DFT results

In the lab, PbI2 (P63mc) shows an optical gap of 2.58 eV (nanostructure, 3 layers, 3 nm, 4 K, exciton photoluminescence peak wavelength). HSE06 predicts that a two-dimensional (2D) nanosheet of 6R-PbI2 (space group R-3m) (4-layer slab) has a calculated band gap of 3.02 eV.
HSE06 gives tetragonal LaVO4 a calculated smallest direct gap of 4.521 eV.
GGA-PBEsol gives the (11-20) surface of MgZnO2 (magnesium zinc oxide) (space group P3m1) (4.9 Å slab) (remark: doubtful: it includes the strain energy of another functional's geometry) a surface energy of 1.42 J/m2.
rev-vdW-DF2 predicts that the (001) surface of W2MoSi6 (tungsten molybdenum silicide) (space group Fmmm) (13.6 Å slab) has a calculated band gap of 0.00 eV.
GGA-PBEsol gives the (10-10) surface of InAlO3 (indium aluminum oxide) (space group P63/mmc) (5.6 Å slab) a calculated smallest direct gap of 1.577 eV.
GGA-PBE predicts that the (010) surface of HfTiNbN3 (space group Imm2) (8.7 Å film) has a work function of 2.73 eV.
LDA predicts that WSiGe (space group Pmmn) has a density of states within about 0.4 eV of the Fermi level of 0.205 states/eV per atom.
MACE-MPA-0 (machine-learned potential) predicts that a neutral native N interstitial in Sn3Ge3N8 (space group R-3m) (supercell size: 28 atoms, reference: pure elements) has a formation energy of 2.77 eV.